Ga2NbSbO8 in Cm; DFT-PBEsol; bulk modulus: 172 GPa
rhombohedral BaTiO3; rigid-ion Morse (force field) (remark: doubtful); volume: 12.8 Å³ per atom [measured: volume = 12.83 Å³/atom (diffraction)]
GaAlN2 in P3m1, 33% unlike-species pairs, P3m1 ordering; PBE+D4; theoretical band gap: 2.63 eV
Hf3SnSe4Te4, two-dimensional (2D) nanosheet; DFT-HSE06; theoretical band gap: 0.00 eV
Cs3AgO in P6_3/mmc; HSE06@PBE; theoretical band gap: 2.59 eV
Mg2Cd2SeTe3 in Cm, -1.6% [001] uniaxial strain; DFT-PBEsol; theoretical smallest direct gap: 1.212 eV
Ta3Nb4N7 in I4/mmm, 57% unlike-species pairs, I4/mmm ordering; PET-OMat-S (machine-learned potential); bulk modulus: 300 GPa
Nb2VN3 in Immm; rSCAN; theoretical band gap: 0.00 eV
PbCrTe3, sheet; rSCAN; density of states within about 0.2 eV of the Fermi level: 0.305 states/eV per atom; spin polarisation near the Fermi level: -11.51 %; largest spin moment on one atom: 2.921 μB
Hg2Ta2O7 pyrochlore; DFT-PBE; hole mass (harmonic mean over directions): 1.318 m_e
SrSn3Te4 in Pm-3m; rSCAN; formation energy: -0.68 eV per atom
ScLuGa2O6 in P-3m1; WC; hole mass (harmonic mean over directions): 1.118 m_e
TiVCo2Si2 in P2_1/m; DFT-PBE; lattice constant a: 6.027 Å; lattice constant b: 3.640 Å; lattice constant c: 6.851 Å; density: 6.029 g/cm³; mean distance to the nearest neighbour: 2.362 Å; β of the conventional cell: 90.75 °
inverse perovskite LiBaH3; SevenNet-0 (machine-learned potential) (remark: without LO-TO splitting); highest zone-center phonon frequency: 1057 cm⁻¹
CaTiO3 in R3m; HSE06+D3(BJ)-ATM; theoretical smallest direct gap: 4.565 eV [measured: CaTiO3 (orthorhombic perovskite, Pnma): smallest direct gap = 3.5 eV (Gamma-Gamma, approximate)]
W2O5 in Cmmm, +0.5% (001) biaxial strain; optB88-vdW; volume: 13.0 Å³ per atom
rock-salt YSb, at a pressure of 1.5 GPa; DFT-r2SCAN; density of states within about 0.2 eV of the Fermi level: 0.113 states/eV per atom
TiNbN2 in P-6m2; DFT-PBEsol; lattice constant a: 2.936 Å; lattice constant c: 5.296 Å; density: 7.088 g/cm³; mean distance to the nearest neighbour: 2.143 Å; shortest distance from Nb to its first shell of neighbours: 2.166 Å; longest distance from Nb to its first shell of neighbours: 2.166 Å
V4GeSi7 in C2; PET-OMat-S (machine-learned potential); bulk modulus: 167 GPa
Mn6GaBi in P-6m2, +1.6% uniaxial strain along [0001]; DFT-PBE; lattice constant a: 5.395 Å; lattice constant c: 4.343 Å; density: 9.226 g/cm³; mean distance to the nearest neighbour: 2.542 Å; shortest distance from Mn to its first shell of neighbours: 2.379 Å; longest distance from Mn to its first shell of neighbours: 3.016 Å
L11 NiCu, -0.8% [1-100] uniaxial strain; rev-vdW-DF2 (remark: doubtful); density of states within about 0.2 eV of the Fermi level: 0.782 states/eV per atom
perovskite RbMnF3 in Pm-3m, +2.4% biaxial strain in the (001) plane; DFT (LDA); largest spin moment on one atom: 4.776 μB
Ca4PSbO in I4mm, +1.6% biaxial strain in the (001) plane; SevenNet-l3i5 (machine-learned potential); volume: 24.8 Å³ per atom
Lu in P6_3/mmc; PBEsol+U; density of states within about 0.2 eV of the Fermi level: 1.635 states/eV per atom; mean Fermi velocity: 3.095 10⁵ m/s
Cu3Au-type HfRh3, at a pressure of 20 GPa; PET-OMat-S (machine-learned potential); volume: 14.1 Å³ per atom [measured: HfRh3 (Pm-3m) at ambient pressure: volume = 14.96 Å³/atom (diffraction)]
SrPb3 in Pm-3m, -2% biaxial strain in the (001) plane; DFT-PBEsol; mean in-plane stress, positive in tension: -1.337 GPa
Mo6PtAl in Pm-3; DFT-PBEsol; density of states within about 0.2 eV of the Fermi level: 0.521 states/eV per atom
Mn2ZnCuIn8 in P422; DFT-PBE; net magnetic moment: 0.01 μB per atom
Sc3In2Ga3 in P-6m2; PW91; formation energy: -0.32 eV per atom
Zn2SeTe in P3m1, under uniaxial strain of +3% in the [0001] direction, other dimensions fixed; Stillinger-Weber (force field); energy relative to the unstrained cell: 8.304 meV/atom; uniaxial stress, positive in tension: 3.413 GPa
cubic Laves phase CaPd2, at a pressure of 6 GPa; SevenNet-l3i5 (machine-learned potential) (remark: without LO-TO splitting); highest zone-center phonon frequency: 264 cm⁻¹
Cd2SeTe in P2; DFT-PBEsol; bulk modulus: 37 GPa